DFT results

We ran r2SCAN+D4 on rhombohedral Cl7GaSe (R3m) and found that its calculated least direct gap is 2.92 eV. We ran HSE06 on orthorhombic AgI3 (silver iodide) (Immm) and found that its calculated least direct gap is 0.34 eV. We ran HSE06 on CsNa2Au3Bi2 (P-3m1) and found that its calculated least direct gap is 0.36 eV. We ran r2SCAN+rVV10 on orthorhombic AcBrCl2 (Cmcm) and found that its calculated least direct gap is 4.72 eV. When BaSr4O5 (I4/mmm) is calculated with HSE06, the calculated least direct gap is 3.65 eV. We ran r2SCANh on trigonal AsP (P3m1) and found that its calculated least direct gap is 2.49 eV and its density is 3.48 g/cm³. In the lab, AsP (alloy, Cmce) shows a band gap of 0.23 eV (FTIR absorption). When h-BN (P63/mmc) is calculated with HSE06, the calculated least direct gap is 6.02 eV. As measured, BN (hexagonal (h-BN), P63/mmc) has a smallest direct gap of 6.4 eV (film, 300 K, photocurrent spectroscopy). When monoclinic TlCu3S2 (thallium copper sulfide) (C2/m) is calculated with HSE06, the calculated least direct gap is 1.32 eV and the calculated band gap with spin-orbit coupling is 1.00 eV.